| Formula | Space group | Case | Functional | Remark | Result | measured |
|---|---|---|---|---|---|---|
| orthorhombic PdCo3 | Pmm2 | nickel replacing palladium (Ni_Pd), 1 out of 8 | PET-OMat-S (machine-learned potential) | - | ΔE_sub -0.21 eV | - |
| monoclinic diindium trioxide (In2O3) | C2/c | (001)-oriented surface, film thickness 7.9 Å | HSE06@PBE | - | ionization potential 7.63 eV | In2O3 (Ia-3): ionisation energy 8.15 eV |
| MoNbSe4 | - | 2D sheet | DFT-PBEsol | doubtful | density of states within about 0.4 eV of the Fermi energy 0.546 states/eV per atom | - |
| rutile zinc(II) fluoride | P42/mnm | neutral zinc-site vacancy (V_Zn), cell size N_atoms = 24 | r2SCAN+D3(BJ) | - | net μ_spin per cell 2 Bohr magnetons; maximum spin magnetic moment on a single atom 0.181 Bohr magnetons | - |
| 3R-gallium monoselenide | - | 2D sheet, number of layers: 2 | HSE06@PBE | - | ionization potential 5.86 eV | GaSe (P-6m2): ionisation energy 5.4 eV (ultraviolet photoemission in ultrahigh vacuum) |
| hexagonal Mo3KS3 | P63/m | (0001)-oriented surface, film thickness 8.8 Å | DFT (LDA) | - | ionization potential 4.67 eV | - |
| monoclinic In3PAsSb | Pm | neutral indium antisite on the arsenic site (In_As) (site 1 of 2), cell size N_atoms = 24 | DFT-PBE | - | calculated energy of the lowest unoccupied state relative to the highest occupied state 0.000 eV | - |
| trigonal InSc5N6 | P-3m1 | neutral indium antisite on the scandium site (In_Sc) (site 3 of 3), cell size N_atoms = 36 | DFT-PBEsol | - | calculated largest spacing between adjacent energy levels near the Fermi level 0.608 eV; calculated energy of the lowest unoccupied state relative to the highest occupied state 0.608 eV | - |
| tetragonal SnGeO4 | I41/a | (001)-oriented surface, film thickness 5.4 Å | MS2 | - | calculated energy band gap 1.79 eV | - |
| trigonal TaSiC2 | P3m1 | nitrogen replacing carbon (N_C) (next to 3 Si and 1 Ta), ε_biaxial = +4.5%, strain plane (0001) in the ordered-cell basis, N doping level 25% | DFT-PBE | - | density of states within about 0.4 eV of the Fermi energy 0.436 states/eV per atom | - |
| monoclinic AlCo8NbTa2 | C2/m | - | DFT-PBE | - | formation energy -0.28 eV atom⁻¹ | - |
| GeSn7 | P-43m | - | PBE+D3(BJ) | - | density of states within about 0.4 eV of the Fermi energy 0.100 states/eV per atom | - |